orthorhombic GaAuSTe in Fmmm | PBEsol | volume per atom: 21.3 A^3/atom
corundum vanadium(III) oxide in R-3c | SevenNet-l3i5 (machine-learned potential) (remark: doubtful: it relaxed to a cell whose proportions differ from the given one's by over 8%) | volume per atom: 10.7 A^3/atom [experiment: volume 9.91 Å³/atom (diffraction)]
rhombohedral lanthanum bismuth oxide (LaBiO3) in R3c, under uniaxial strain of +2% in the [0001] direction | SevenNet-l3i5+D3(BJ) (machine-learned potential) | volume per atom: 17.1 A^3/atom
anatase-type zirconium dioxide | PBEsol | volume per atom: 14.1 A^3/atom [experiment: ZrO2 (P21/c): volume 11.72 Å³/atom (diffraction)]
orthorhombic W2CoNi intermetallic in Pmmm | PET-OMat-S (machine-learned potential) | volume per atom: 13.3 A^3/atom
rhombohedral titanium aluminum nitride (Ti4AlN5) in R-3m | SevenNet-l3i5 (machine-learned potential) | volume per atom: 9.5 A^3/atom
tetragonal Ru4Co3Ni intermetallic in P4/mmm | MACE-MPA-0 (machine-learned potential) | volume per atom: 12.5 A^3/atom
Co3InN in Pm-3m | PBEsol | volume per atom: 11.0 A^3/atom
HfTi3N2 in Pmn21, -1.2% biaxial strain in the (001) plane | PET-OMAD-S (machine-learned potential) | volume per atom: 12.7 A^3/atom
orthorhombic HfZr5Au2Ag intermetallic in Fmm2 | PBEsol | volume per atom: 20.4 A^3/atom
erniggliite (Tl2As2SnS6), (0001)-plane biaxial strain: +2.4% | PET-OMAD-S (machine-learned potential) | volume per atom: 25.7 A^3/atom [experiment: unstrained Tl2As2SnS6 (P-3): volume 25.17 Å³/atom (diffraction)]
3C-SiC in F-43m | PBE | volume per atom: 10.5 A^3/atom [experiment: volume 10.35 Å³/atom (diffraction)]
tetragonal ordered AlP0.2As0.8 in I-4 | GFN1-xTB (tight binding) | volume per atom: 21.6 A^3/atom
SiGe in P3m1 | Tersoff (force field) | volume per atom: 21.3 A^3/atom
InGa2AlSb4 in Pmm2, -1.6% biaxial strain in the (001) plane | r2SCAN | volume per atom: 30.0 A^3/atom
full-Heusler SnFe2Ti, (001)-plane biaxial strain: -2.4% | PET-OMat-S (machine-learned potential) | volume per atom: 13.4 A^3/atom [experiment: unstrained SnFe2Ti (Fm-3m): volume 14.01 Å³/atom (diffraction)]